Calculated properties

LuGaNb<sub>2</sub>O<sub>8</sub> (space group Cm, No. 8) by MACE-MPA-0 (machine-learned potential) -> volume 14.1 Å³ per atom
GeSiN<sub>2</sub>O (space group Cm, No. 8), ε<sub>biax</sub> = +1% in the (001) plane by r2SCAN -> energy relative to the unstrained cell 2.021 meV/atom, mean in-plane stress, positive in tension 2.802 GPa
TaV<sub>3</sub> (space group Fm-3m, No. 225) by PET-MAD-S 1.6 (machine-learned potential) -> formation energy 0.02 eV per atom
ordered ZnPSe<sub>2.5</sub>S<sub>0.5</sub> (space group P1, No. 1) by HSE06+D3 -> volume 22.7 Å³ per atom
Sc<sub>2</sub>FePd (space group P4/mmm, No. 123) by PBEsol -> bulk modulus 130 GPa
Be2Hg2STe3 (space group Pmm2), -2% biaxial strain in the (001) plane by vdW-DF2 -> energy relative to the unstrained cell 4.312 meV/atom, mean in-plane stress, positive in tension -1.207 GPa
Fr<sub>2</sub>AuCl<sub>5</sub> (space group P4/mmm, No. 123) by HSE06 (remark: doubtful: it relaxed to a cell whose proportions differ from the given one's by over 8%) -> formation energy -1.22 eV per atom
TiRuAl<sub>2</sub> (space group F-43m, No. 216), pressure: 4 GPa by HSE06 (remark: without LO-TO splitting) -> highest zone-center phonon 401 cm⁻¹
CuH2N (space group P-421m) by rVV10 -> lowest optical phonon at the zone centre (negative if imaginary) -313.7 cm⁻¹
V<sub>2</sub>NbSi<sub>2</sub> (space group P4/mbm, No. 127) by PBEsol (remark: doubtful) -> resistivity from phonons at 300 K (in the basal plane) 71.67 μΩ cm, resistivity from phonons at 300 K (along c) 121.6 μΩ cm, electron-phonon coupling constant λ 1.234, electrons' mean free path at 300 K 1.456 nm
Sr2PdAgN (space group P4/mmm) by mBEEF -> volume 22.9 Å³ per atom
BaZrV<sub>2</sub>O<sub>8</sub> (space group P-3m1, No. 164) by r2SCAN (remark: doubtful) -> hole mass (harmonic mean over directions) 2.119 m_e
brownmillerite Sr<sub>2</sub>In<sub>2</sub>O<sub>5</sub>, ε<sub>biax</sub> = -2.4% in the (100) plane by r2SCAN -> energy relative to the unstrained cell 9.498 meV/atom, mean in-plane stress, positive in tension -4.117 GPa
ordered Li<sub>0.5</sub>K<sub>1.5</sub>S (space group P-4m2, No. 115) by r2SCAN -> formation energy -1.18 eV per atom
ordered K<sub>0.5</sub>Li<sub>0.5</sub>BeBi (space group P-3m1, No. 164) by PET-MAD-S 1.6 (machine-learned potential) -> shear modulus (Hill average) 20.55 GPa, Young's modulus (Hill average) 50.74 GPa, elastic constant C11 81.88 GPa, elastic constant C12 18.29 GPa, elastic constant C13 11.24 GPa, elastic constant C33 50.51 GPa
SnGeSi8C2 (space group Cm) by PET-OMAD-S (machine-learned potential) -> volume 17.6 Å³ per atom
Co<sub>4</sub>Pd (space group Immm, No. 71) by GAM -> volume 12.2 Å³ per atom
BaSrB2S5 (space group P1) by HSE06 -> computed band gap 3.54 eV
Ag<sub>2</sub>AuIn (space group F-43m, No. 216) by PBEsol+D3 (remark: doubtful: it includes the strain energy of another functional's geometry) -> formation energy -0.12 eV per atom
MgCu2SiS4 (space group Pmn21) by PBEsol -> volume 18.3 Å³ per atom; vs experiment: volume 18.83 Å³/atom (293 K, diffraction)
Si4Ge3Sn (space group Pm) by PET-OMat-S (machine-learned potential) (remark: without LO-TO splitting) -> highest zone-center phonon 459 cm⁻¹
SiW (space group P4/nmm) by r2SCAN -> resistivity times mean free path, ρλ (in the basal plane) 27.01 10⁻¹⁶ Ω m², resistivity times mean free path, ρλ (along c) 26.16 10⁻¹⁶ Ω m²
SrZnO<sub>2</sub> (space group R-3m, No. 166), ε<sub>biax</sub> = +2.4% in the (0001) plane by HSE06 -> computed band gap 3.75 eV; vs experiment: SrZnO2 (Pnma): band gap 3.95 eV (nanostructure, optical absorption edge)
RhNiSb (space group P4/nmm, No. 129) by vdW-DF2 -> volume 17.3 Å³ per atom
Sn2Zn4SeTe5 (space group P3m1) by PBEsol -> bulk modulus 58 GPa
KInO2 (space group P63/mmc), -1% biaxial strain in the (11-20) plane by PBEsol -> static dielectric constant 10.1
YNi<sub>2</sub>Ge (space group R-3m, No. 166) by HSE06 -> formation energy -0.63 eV per atom
MoIn (space group P2<sub>1</sub>/m, No. 11) by rMS-RPBEl -> volume 18.6 Å³ per atom
Co<sub>3</sub>PtN (space group Pm-3m, No. 221), ε<sub>biax</sub> = -1% in the (001) plane by r2SCAN -> volume 10.8 Å³ per atom
InSn (space group P4/mmm, No. 123), ε_[100] = +1%, uniaxial by LDA (remark: doubtful: the k-mesh, or the interpolation on it, may be too coarse) -> energy relative to the unstrained cell 0.762 meV/atom, uniaxial stress, positive in tension 0.790 GPa
Be<sub>3</sub>Mn<sub>3</sub>Se<sub>4</sub>Te<sub>2</sub> (space group P3m1, No. 156) by PBEsol+DMFT (remark: not the ground state) -> largest lasting moment of a d shell in the paramagnet 4.789 μB, largest instantaneous moment of a d shell 4.811 μB
ordered SrCaCdAsSb<sub>0.5</sub>P<sub>0.5</sub> (space group Cm, No. 8) by LAK (remark: doubtful) -> electron effective mass 0.35 electron masses